Simulation summary

| Crystal | Space group | Functional | Result | expt. |
|---|---|---|---|---|
| Al4As2GaIn5Sb8 | C2 | r²SCAN | volume 30.7 Å³/atom | - |
| galena (PbS) | Fm-3m | GGA-PBE | shear modulus (Hill average) 29.57 GPa; Young's modulus (Hill average) 74.64 GPa; elastic constant C11 122.0 GPa; elastic constant C12 17.46 GPa; elastic constant C44 19.81 GPa; Poisson's ratio (Hill average) 0.262 | shear modulus = 31.9 GPa (295 K, Voigt-Reuss-Hill average of measured elastic constants), Young's modulus = 83.3 GPa (galena, isotropic mean value for mineral), C11 = 124 GPa (galena, 298 K), C12 = 29.8 GPa (galena, single crystal, 298 K), C44 = 24.8 GPa (cubic), Poisson's ratio = 0.276 (isotropic average of measured elastic constants) |
| MgO3Si | R3c | rigid-ion Morse (force field) | shear modulus (Hill average) 93.22 GPa; Young's modulus (Hill average) 243.3 GPa; elastic constant C11 423.1 GPa; elastic constant C12 174.7 GPa; elastic constant C13 97.49 GPa; elastic constant C33 323.7 GPa | MgO3Si (orthorhombic perovskite, Pnma): shear modulus = 184 GPa; MgO3Si (phase not stated): Young's modulus = 90 GPa (ceramic) |
| Ni2AsBi | P-6m2 | r²SCAN | density of states within about 0.2 eV of the Fermi level 0.564 states/eV per atom; mean Fermi velocity 5.954 10⁵ m/s | - |